DFT results

We ran DFT (PBE) on ordered Sn0.25Si0.75 in R3m and found that its Hill-averaged shear modulus GH is 45.90 GPa, its Hill-averaged Young's modulus is 112.5 GPa, its elastic stiffness coefficient c11 is 132.5 GPa, its elastic stiffness coefficient c12 is 37.68 GPa and its elastic stiffness coefficient c13 is 31.15 GPa.
We ran DFT (PBEsol) on a sheet of CrFeBr6 (+1.6% biaxial strain in its plane) (remark: not the ground state) and found that its maximum site-projected spin moment is 3.762 μ_B, its strain energy is 2.192 meV atom⁻¹ and its average in-plane stress σ2D (+ tensile, − compressive) is 0.515 N/m.
When TiTaW2Co12 in Amm2 (biaxial ε∥ = +1.5%, (001) plane) is calculated with DFT (PBE), the electronic density of states near the Fermi level (within about 0.4 eV) is 0.963 states/eV per atom.
We ran r2SCAN meta-GGA on an ultrathin sheet of ScBCO (remark: doubtful) and found that its ionization potential (IP) is 4.60 eV.
We ran PET-OMat-S (machine-learned potential) on Ti2PtNiSi4 in Pm (biaxial ε∥ = +1%, (010) plane) and found that its V/N is 14.6 Å³ per atom.
We ran r2SCAN meta-GGA on rutile-type ZnF2 (uniaxial [001] strain of +3%, laterally clamped) (remark: doubtful) and found that its hole eff. mass (directional harmonic avg.) is 1.715 m0.
We ran DFT (PBE) on ordered Zr0.5Ti0.5N in P4/mmm and found that its V/N is 11.0 Å³ per atom.
When Pb2TiSnO6 in P4mm is calculated with DFT-LDA (remark: doubtful: it includes the strain energy of another functional's geometry), the formation energy per atom is -2.17 eV atom⁻¹.
When BaHfTi2O7 in Imma (external pressure of 4 GPa) is calculated with r2SCAN+rVV10 (remark: doubtful: the result may have an error that comes from the set-up or the analysis), the me* is 0.93 m0.
When Cs4Fe3NiF12 in Im-3m is calculated with PBE+U, the calculated Eg sampled on the k-grid (possibly larger than the full-zone gap, set to 0 when less than 0.1 eV) is 3.48 eV.
We ran MACE-MPA-0 (machine-learned potential) on InCuAl2O4 in P-6m2 and found that its elastic stiffness coefficient c44 is 43.76 GPa, its Poisson's ratio (Hill) is 0.275, its polycrystalline P-wave velocity is 6.749 km s⁻¹, its polycrystalline shear wave velocity is 3.759 km s⁻¹ and its Debye temperature from elastic constants is 553.1 K.
We ran DFT (PBE) on IrCo2 in Immm (biaxial ε∥ = +4.5%, (010) plane) and found that its V/N is 12.5 Å³ per atom.
When RuAl2 in P4/mmm is calculated with DFT (PBEsol), the V/N is 16.6 Å³ per atom.
We ran DFT (PBEsol) on Ga5As4Sb in Cm and found that its unit cell dimension a is 13.47 angstrom, its cell length b is 4.073 angstrom, its c is 9.954 angstrom, its calculated density is 5.383 g/cm3, its average nearest-neighbour interatomic distance is 2.466 angstrom and its β (conventional cell) is 119.6 deg.
We ran DFT (PBE) on AgAl3 in P4/mmm ((001) in-plane biaxial strain of -3%, no out-of-plane cell relaxation) and found that its strain energy is 21.97 meV atom⁻¹ and its mean biaxial stress (tension positive) is -7.574 GPa.
We ran DFT (PBE) on a sheet of V2Se3Te (on the lattice of Mo2Se3Te) (remark: doubtful) and found that its electron affinity is 4.96 eV.
When Rb2Mg5Sn3 in I4/mmm (at the lattice parameters of K2Mg5Sn3) is calculated with DFT (PBEsol), the average nearest-neighbour interatomic distance is 3.075 angstrom and the average Rb-site bond length (9 nearest neighbors) is 3.754 angstrom.
We ran DFT-LDA on GeO2 in C2/c and found that its V/N is 14.3 Å³ per atom. Experimentally, GeO2 (P42/mnm) has a volume of 9.26 Å³/atom (diffraction).
We ran DFT (PBE) on HAlO2 in Pa-3 (under uniaxial strain of +0.8% in the [001] direction) and found that its hole eff. mass (directional harmonic avg.) is 1.095 m0.
When ordered Hg0.5Zn0.5S in P63mc (external pressure of 3 GPa) is calculated with PBE+U, the me* is 0.10 m0.
We ran PBE+U on Eu3Ir3Sb4 in I-43d and found that its unit cell dimension a is 10.01 angstrom.
We ran DFT-LDA on 4H-SiC in P63mc and found that its formation energy per atom is -0.28 eV atom⁻¹. Experimentally, it has a formation enthalpy of -66.6 kJ/mol (4H).
We ran DFT (PBE) on Sr2NbRuO6 in I4/m and found that its net magnetic moment μ is 0.09 μB per atom.
We ran PET-OMat-S (machine-learned potential) on TiSiC2 in R3m and found that its Hill-averaged shear modulus GH is 66.56 GPa, its Hill-averaged Young's modulus is 176.9 GPa, its elastic stiffness coefficient c11 is 315.5 GPa, its elastic stiffness coefficient c12 is 99.16 GPa, its elastic stiffness coefficient c13 is 92.91 GPa and its elastic stiffness coefficient c33 is 347.7 GPa.